Computed values

When MgEu₄Pt in F4̄3m is calculated with PBE+U, the lattice parameter along the a axis is 14.93 Å.
When Hf₂HF in P4̄m2 (at 6 GPa) is calculated with PBE, the lattice parameter along the a axis is 3.206 Å, the lattice constant c is 5.230 Å, the D_calc is 11.65 g/cc and the mean nearest-neighbor separation is 2.013 Å.
When Nb₂WMoSe₈ in Pmm2 (-0.75% axial strain in the [001] direction) is calculated with r2SCAN+D3(BJ), the lattice parameter along the a axis is 3.390 Å, the lattice constant b is 12.87 Å, the lattice constant c is 5.812 Å, the D_calc is 7.187 g/cc, the mean nearest-neighbor separation is 2.541 Å and the minimum first-shell distance around W is 2.520 Å.
We ran PBE on sodium orthosilicate in P1̄ (-3% axial strain in the [010] direction) and found that its lattice parameter along the a axis is 5.647 Å, its lattice constant b is 5.486 Å, its lattice constant c is 8.620 Å, its D_calc is 2.591 g/cc, its mean nearest-neighbor separation is 1.960 Å and its minimum first-shell distance around Na is 2.304 Å. In the lab, Na4SiO4 (P-1) shows a = 5.576 Å (on the paper's own axes). In the lab, unstrained Na4SiO4 (P-1) shows a density of 2.65 g/cm³.
We ran r2SCAN on ordered Ge₀.₅Si₁.₅C₃ in Cm ((010) in-plane biaxial strain of -2.4%) and found that its lattice parameter along the a axis is 15.97 Å, its lattice constant b is 2.837 Å, its lattice constant c is 4.308 Å, its D_calc is 4.015 g/cc, its mean nearest-neighbor separation is 1.703 Å and its minimum first-shell distance around C is 1.527 Å.
When zinc germanium arsenide in R3m is calculated with r2SCAN, the lattice parameter along the a axis is 4.021 Å, the lattice constant c is 19.52 Å, the D_calc is 5.246 g/cc, the mean nearest-neighbor separation is 2.422 Å, the minimum first-shell distance around Zn is 2.388 Å and the longest Zn–neighbour distance in the first coordination sphere is 2.536 Å. When ZnGeAs2 (I-42d) is measured, the density is 5.26 g/cm³ (298 K, pycnometry).
When Pd2Se3S in Pc (at 3 GPa) is calculated with rev-vdW-DF2, the lattice parameter along the a axis is 6.114 Å, the lattice constant b is 6.034 Å, the lattice constant c is 6.139 Å, the D_calc is 7.065 g/cc, the mean nearest-neighbor separation is 2.404 Å and the minimum first-shell distance around S is 2.285 Å.
When Cr4ZrMo3N8 in Cm (-3.6% uniaxial strain along [010]) is calculated with PBEsol, the lattice parameter along the a axis is 22.21 Å, the lattice constant b is 2.701 Å, the lattice constant c is 4.907 Å, the D_calc is 8.081 g/cc, the mean nearest-neighbor separation is 2.036 Å and the minimum first-shell distance around Zr is 2.178 Å.
When SbTaS4 in Cm (at 3 GPa) is calculated with PBE+D3(BJ), the lattice parameter along the a axis is 11.50 Å, the lattice constant b is 3.388 Å, the lattice constant c is 6.249 Å, the D_calc is 5.994 g/cc, the mean nearest-neighbor separation is 2.471 Å and the minimum first-shell distance around Ta is 2.402 Å.
When B2 YZn ((111) in-plane biaxial strain of -2%) is calculated with PBEsol, the lattice parameter along the a axis is 3.488 Å, the D_calc is 6.043 g/cc, the mean nearest-neighbor separation is 2.998 Å, the minimum first-shell distance around Zn is 2.998 Å, the longest Zn–neighbour distance in the first coordination sphere is 3.086 Å and the εzz (z normal to the (111) plane) is 1.230 %. As measured, unstrained YZn (Pm-3m) has a = 3.577 Å.
We ran PBE on ordered Sn₀.₃₇₅Ge₀.₆₂₅ in P3m1 (+2% axial strain in the [11̄00] direction) and found that its lattice parameter along the a axis is 4.367 Å, its lattice constant c is 28.18 Å, its D_calc is 5.200 g/cc, its mean nearest-neighbor separation is 2.599 Å, its minimum first-shell distance around Sn is 2.663 Å and its longest Sn–neighbour distance in the first coordination sphere is 2.863 Å.
We ran PBE on GaI₃O₉ in P6₃ ((0001) in-plane biaxial strain of +1.2%) and found that its lattice parameter along the a axis is 9.327 Å, its lattice constant c is 5.391 Å, its D_calc is 4.861 g/cc, its mean nearest-neighbor separation is 1.850 Å, its minimum first-shell distance around Ga is 2.010 Å and its longest Ga–neighbour distance in the first coordination sphere is 2.021 Å. In experiments on unstrained GaI3O9 (P63), a = 9.092, c = 5.286 Å (290 K, X-ray structure refinement).